We ran MPB, on r2SCAN+rVV10 with the gap of HSE06 on Ba3Sr3Bi2N2 (P6_3/mmc) and found that its shortest anomalous-dispersion wavelength λ_min of a waveguide is 1164 nm. When CdAlSbSe (Pmn2_1) (temperature: 600, bands: hse06, carriers: holes, doping: 19) is calculated with phonons at Γ and the response to a field (r2SCAN+rVV10), the static dielectric constant ε_s (AMSET input) is 10.9 and the effective PO phonon energy ħω_PO is 26 meV. We ran DFT (r2SCAN) on NbVCo (Cmcm) and found that its theoretical density is 8.16 g/cm^3, its energy above the lowest-energy combination of other phases is 19 meV per atom, its cohesive energy per atom is 5.39 eV/atom and its Fermi-level density of states is 1.10 per eV per atom. When a (311)-oriented In7GaSb8 surface (F-43m) is calculated with r2SCAN+rVV10, the surface energy is 0.64 J m⁻². When Te2BrCl (C2/m) is calculated with r2SCAN+rVV10, the formation energy from the elements is -0.37 eV/atom. When ZnAl2GeN4 (Pmn2_1) is calculated with r2SCAN+rVV10, the magnetic moment per atom is 0.00 μB/atom. When Mg2Sn3O8 (P6_3mc) is calculated with hybrid DFT (HSE06), the κ_ph at 300 K along the most thermally conductive direction, from the BTE at the HSE06 level is 13.89 W m⁻¹ K⁻¹. We ran G0W0 with spin-orbit coupling on MgGa2SnN4 (I-42m) and found that its calculated E_gap is 2.66 eV. We ran linear response in r2SCAN on W2B (tungsten hemiboride) (I4/m) and found that its electron-phonon coupling constant λ (r2SCAN) is 0.69. When B2S2O9 (C2) is calculated with hybrid DFT (HSE06), the calculated E_gap is 9.10 eV. We ran rev-vdW-DF2 on Bi3AsTe6 (R3m) and found that its mean atomic volume is 33.1 Å³/atom. When the (105) face of SrBi2Ta2O9 (strontium bismuth tantalum oxide) (I4/mmm) (alternative termination) is calculated with DFT (r2SCAN) (remark: perhaps lowered by a distortion), the surface energy is 1.23 J m⁻². When Cu2GeTe3 (copper germanium telluride) (Imm2) is calculated with r2SCAN+rVV10, the mean atomic volume is 26.4 Å³/atom. When zincblende cadmium monosulfide (F-43m) (temperature: 600, bands: hse06, doping: 21) is calculated with Boltzmann transport at a constant relaxation time (r2SCAN's bands fitted to HSE06's, with spin-orbit coupling), the power factor S²σ at optimal electron doping at 600 K for a relaxation time of 10 fs is 4.6 μW/(cm K²), the peak thermoelectric power factor (PF) for electrons along the most favorable axis at 600 K with a constant relaxation time of 10 fs is 4.6 μW/(cm K²), the n-type PF_best/PF_worst at 600 K and the optimal doping for the best axis is 1.0, the p-type Seebeck coefficient S (CRTA, p = 10²¹ cm⁻³, T = 600 K) is 122 μV/K, the hole transport effective mass at 600 K and a carrier density of 10²¹ cm⁻³ is 0.90 mₑ and the complexity factor N_v*K* for p-type doping of 10²¹ carriers/cm³ at 600 K is 4.1. We ran DFT (r2SCAN) on chalcopyrite magnesium silicon diphosphide and found that its κ_L along a at 300 K (BTE, r2SCAN) is 26.64 W m⁻¹ K⁻¹, its κ_L along b at 300 K (r2SCAN, phonon BTE) is 26.64 W m⁻¹ K⁻¹, its c-axis lattice thermal conductivity at 300 K from the Boltzmann transport equation with r2SCAN is 26.03 W m⁻¹ K⁻¹, its MFP below which phonons contribute 50% of κ_lat at 300 K (r²SCAN, BTE) is 202.3 nm, its direction-averaged phonon thermal conductivity of the isotopically pure crystal at 300 K from the Boltzmann transport equation with r2SCAN is 27.05 W m⁻¹ K⁻¹ and its four-phonon contribution to the total scattering rate of heat-carrying phonons at 300 K (BTE, r2SCAN) is 6.4 %. When Y3AlO6 (Cmc2_1) is calculated with DFT (r2SCAN), the theoretical density is 4.96 g/cm^3, the energy above the lowest-energy combination of other phases is 15 meV per atom and the cohesive energy per atom is 7.04 eV/atom. When Hf4C3N (R-3m) is calculated with DFT (r2SCAN), the bulk elastic modulus is 252 GPa. We ran DFT (r2SCAN) on a (101)-oriented HoTiFe8Co3 surface (Imm2) and found that its surface energy is 2.18 J m⁻². We ran r2SCAN+U on GeV3O9 (Cc) and found that its bulk elastic modulus is 51 GPa. We ran DFT (r2SCAN) on Cd3AlO4 (I-42m) and found that its r2SCAN resistivity of a square wire of width 8 nm at 300 K, including any spin-orbit correction is 74.4 uOhm cm, its electron transport relaxation time τ_tr at 300 K (Drude model, r2SCAN, incl. any SOC correction) is 9.5 fs, its phonon-limited resistivity at 77 K from the Ziman formula (r2SCAN, including any spin-orbit correction) is 7.31 uOhm cm, its ħω_p (r2SCAN, incl. any SOC correction) is 3.57 eV, its relative increase in electron-phonon resistivity with temperature at 300 K in r²SCAN (spin-orbit correction included, if any) is 0.375 % per K and its maximum-to-minimum directional resistivity ratio from r2SCAN with any spin-orbit coupling correction is 1.13. We ran DFT (r2SCAN) on the (010) surface of Ag2HgSiSe4 (Pmn21) and found that its IP is 5.36 eV. We ran r2SCAN+rVV10 on Sr3AlP3 (Cmce) and found that its highest principal lattice thermal conductivity (LTC) at 300 K from an r2SCAN phonon BTE calculation is 2.88 W m⁻¹ K⁻¹. When K2MnV2O7 (P-42_1m) is calculated with r2SCAN+U, the shear modulus G is 17 GPa and the modulus of elasticity in tension is 44 GPa. We ran DFT (r2SCAN) on the (-113) surface of Sr4SnN4 (P-1) and found that its IP is 2.58 eV. We ran G0W0 from r2SCAN, before the exciton on Sr2AuTaO6 (P2_1/m) and found that its calculated fundamental gap from G0W0 without electron–hole interaction is 2.67 eV. We ran hybrid DFT (HSE06) on orthorhombic silver tantalate and found that its calculated E_gap is 3.36 eV. We ran DFT (r2SCAN) on TlY3O6 (R-3) and found that its κ_L along a at 300 K (BTE, r2SCAN) is 7.26 W m⁻¹ K⁻¹, its κ_L along b at 300 K (r2SCAN, phonon BTE) is 7.26 W m⁻¹ K⁻¹, its c-axis lattice thermal conductivity at 300 K from the Boltzmann transport equation with r2SCAN is 6.65 W m⁻¹ K⁻¹, its MFP below which phonons contribute 50% of κ_lat at 300 K (r²SCAN, BTE) is 95.6 nm, its direction-averaged phonon thermal conductivity of the isotopically pure crystal at 300 K from the Boltzmann transport equation with r2SCAN is 7.06 W m⁻¹ K⁻¹ and its four-phonon contribution to the total scattering rate of heat-carrying phonons at 300 K (BTE, r2SCAN) is 3.2 %. When ilmenite cadmium metatitanate is calculated with HSE06, on the structure from r2SCANh, of the electrons alone, at long wavelengths, the refractive index from the HSE06 hybrid functional is 2.175 and the birefringence Δn calculated with HSE06 is 0.145. When CuFeO3 (R-3) is calculated with r2SCAN+U with the gap of HSE06, with independent particles, the k_film(365 nm) is 1.54 and the film refractive index at 365 nm is 2.32. We ran r2SCAN+rVV10 on Rb3Y(BO3)2 (Pnnm) and found that its mean atomic volume is 15.4 Å³/atom. When Al2(CN2)3 (R-3c) is calculated with a fit to the RPA's screening (on r2SCAN's bands), the range-separation parameter of the model dielectric function is 1.38 Å⁻¹. We ran DD-RSH-CAM with spin-orbit coupling on monoclinic Cu2SiS3 (Cc) and found that its calculated E_gap is 2.98 eV. In the lab, Cu2SiS3 (Cc) shows a band gap of 2.56 eV (powder).